Within MACE-MPA-0 (machine-learned potential), Sn2PbO4 (P4_2/mbc, no. 135) is found to have an elastic stiffness constant C44 of 18.27 GPa, a highest phonon frequency at q = 0 for the cell used in the calculation of 443.5 cm⁻¹, an excess enthalpy over a mechanical mixture of P42/mbc Pb3O4 and P42/mbc Sn3O4 of 188.5 meV atom⁻¹ and a ν_H of 0.354.

Within HSE06@PBE, thortveitite-type magnesium pyroarsenate is found to have a calculated smallest direct gap of 5.409 eV.

A sheet of HfZrS4 (C2/m) (2 layers) was studied in rev-vdW-DF2, where its electron affinity equals 5.5 eV.

Within PET-OMAD-S (machine-learned potential), the (110) surface of B2 cesium chloride (14.4 Å film) is found to have an E_surf of 0.2 J/m2.

Within rVV10, a freestanding sheet of TaMo3Se8 (Cm, no. 8) (1 layer) is found to have an enthalpy of formation of -0.5 eV per atom.

A sheet of VSnSe4 (P2/m) (2 layers) was studied in rev-vdW-DF2, where its calculated band gap E_g equals 0.0 eV.

The (010) surface of SnSi3CGe3 (Cm) (3.8 Å film) was studied in DFT-PBEsol, where its E_surf equals 1.0 J/m2.

Measurements on Nb2O5 (phase not stated) find an ionisation energy of 7.79 eV. Within DFT-r2SCAN, the (010) surface of niobium pentoxide (Pmmn, no. 59) (12.9 Å film) is found to have an ionisation energy of 6.1 eV.

Within DFT-HSE06, a freestanding sheet of WMoSe2Te2 (Pmn2_1, no. 31) (2 layers) (remark: doubtful: the step to a band edge, which was taken from another method's bands, may not hold here) is found to have a workfunction of 4.1 eV.

Within DFT-r2SCAN, a neutral aluminum-site vacancy (VAl) in InAlPSb (R3m, no. 160) (28-atom cell, from the pure elements) (remark: doubtful) is found to have a ΔE_f of 3.3 eV.

Measurements on Bi3Se4 (R-3m) find a formation enthalpy of -204.5 kJ/mol (powder, 298 K, EMF of concentration cells). Bi3Se4 (R-3m, no. 166) was studied in PET-MAD-S 1.6 (machine-learned potential) (remark: doubtful: it includes the strain energy of another functional's geometry), where its enthalpy of formation equals -0.3 eV per atom.

Within HSE06@PBE, the (11-20) surface of SiGe (P3m1) (7.9 Å film, hydrogen-capped) is found to have an ionisation energy of 5.0 eV.

Within MACE-MPA-0 (machine-learned potential), neutral hydrogen in an interstitial position (H_{i}) in delta′-dititanium nitride (30-atom cell, Ti-rich) is found to have a ΔE_f of -0.8 eV.

Al3Ge (P6_3/mmc, no. 194) was studied in DFT-PBE, where its density of states within about 0.4 eV of the Fermi energy equals 0.450 states/eV per atom.

In experiments on HfC (Fm-3m), the work function is 4.63 eV. Within DFT-r2SCAN, the (001) surface of B1 hafnium carbide (11.6 Å film) is found to have a workfunction of 4.2 eV.

Within DFT-PBE, the (100) surface of β-AlGaO3 (17.7 Å film) is found to have an average nearest-neighbor distance of 1.863 angstrom, a separation of the film's two opposite outermost atomic planes of 15.85 angstrom and a smallest interatomic separation of 1.821 angstrom.